HfSeTe, sheet | HSE06 | calculated E_gap (HOMO-LUMO) 0.166 eV
tetragonal BaO2 | r²SCAN+D3(BJ) | calculated minimum direct energy gap 2.742 eV
(11-20) Pb2STe surface (space group R-3m), film 4.4 angstroms in thickness | LDA | CBM depth below vacuum 3.45 eV
Mg8LaPr3 (space group P-4m2) | PET-OMat-S (machine-learned potential) | enthalpy of formation -0.11 eV atom⁻¹
GaAlSb2 (space group P3m1) | B3LYP | calculated maximum bandgap in the neighbourhood of the Fermi energy 1.391 eV | calculated E_gap (HOMO-LUMO) 1.391 eV
Ga2AlN3 (space group P63mc), neutral N vacancy (next to 3 Al and 1 Ga), 48-atom cell | HSE06+D3(BJ) | calculated maximum bandgap in the neighbourhood of the Fermi energy 2.539 eV | calculated E_gap (HOMO-LUMO) 0.000 eV | total spin moment per cell 1 μB | maximum local spin moment 0.029 μB; vs observed: Ga2AlN3 (alloy, P63mc): band gap = 4.09 eV (film, photoluminescence peak)
SnSiO4 (space group C2221) | PBEsol (remark: doubtful) | direction-averaged hole mass mh (harmonic mean) 3.855 m_0 | Hill-averaged Poisson ratio -0.033
tetragonal BiOI (space group P4/nmm) | HSE06@PBE | calculated band gap Eg 2.34 eV; vs observed: band gap = 1.76 eV (indirect)
RhNi (space group P-6m2) | WC | average DOS within approximately ±0.4 eV of the Fermi level 1.475 states/eV per atom | spin polarisation of the electronic states near the Fermi level -29.85 % | maximum local spin moment 0.871 μB
(010) In3NPAs surface (space group Cm), film 6.1 angstroms in thickness | r2SCAN | valence band maximum below the vacuum level 5.24 eV
SnSi (space group I-4m2), (100) surface, 16.1 Å film | PBE+SOC (remark: doubtful: it includes the strain energy of another functional's geometry) | surface formation energy 0.56 J/m^2
ZnCdTe2 (space group P-4m2) | RPBE | G_VRH 16.00 GPa | polycrystalline Young's modulus (Hill) 41.47 GPa | Hill-averaged Poisson ratio 0.296 | polycrystalline longitudinal sound velocity 3.241 km/s | transverse wave speed cT in a polycrystalline solid 1.744 km/s | Debye temperature (elastic) 178.6 K
Bi4S3Te3 (space group Cm), sheet, layer count 1 | optB86b-vdW (remark: doubtful: it includes the strain energy of another functional's geometry) | enthalpy of formation -0.26 eV atom⁻¹
SiO2 (space group P1), Ga substitutional on Si (GaSi) (site 1 of 4), 1/8 substitution | PBE | total spin moment per cell 1 μB | maximum local spin moment 0.270 μB
Nb2O5 (space group P21/m), sheet, 2 layers | PBE+D3(BJ) (remark: doubtful) | direction-averaged hole mass mh (harmonic mean) 4.631 m_0
BaTiO3 (space group Pm), neutral H interstitial, 30-atom cell, from the pure elements | PBEsol | energy of formation 0.84 eV
In5AlP4As2 (space group P3m1), Te substituting for As (next to 4 In), 1 in 8 | r2SCAN (remark: doubtful) | ΔE_sub 0.90 eV
cuprostibite (Cu2Sb), Mg substitutional on Cu (MgCu) (12-fold site), 1/16 substitution | PBEsol | ΔE_sub 0.14 eV
LuYIr6BC3 (space group P-6m2) | SCAN (remark: doubtful: it includes the strain energy of another functional's geometry) | ΔH_mix relative to LuYIr6B4 (P6/mmm) and LuYIr6C4 (P6/mmm) -6.637 meV per atom
V4Co2Ni2Si3Ge (space group Fmm2) | r2SCAN (remark: doubtful: it includes the strain energy of another functional's geometry) | ΔH_mix relative to V2CoNiSi2 (P-4m2) and V2CoNiGe2 (P-4m2) -1.291 meV per atom
B4P3N (space group Cm) | LDA | volumetric mass density 3.150 g cm⁻³ | average nearest-neighbour interatomic distance 1.767 Å | cell length a 11.30 Å | cell parameter along the b axis 3.020 Å | c-axis length 5.233 Å | conventional-cell β 117.5 degrees
4H-SnS2 (space group P63mc), sheet, 4 layers thick | PBEsol+D3(BJ)+SOC (remark: doubtful) | valence band maximum below the vacuum level 6.61 eV; vs observed: SnS2 (P-3m1): ionisation energy = 6.44 eV (single crystal, 300 K, slight surface contamination, possible band bending, XPS)
WMoC2S2 (space group Cm) | LDA | minimum interatomic distance 1.412 Å
spinel ZnGa2O4 (space group Fd-3m), neutral Zn vacancy, 28-atom cell, from the pure elements | SevenNet-l3i5+D3(BJ) (machine-learned potential) | energy of formation 6.63 eV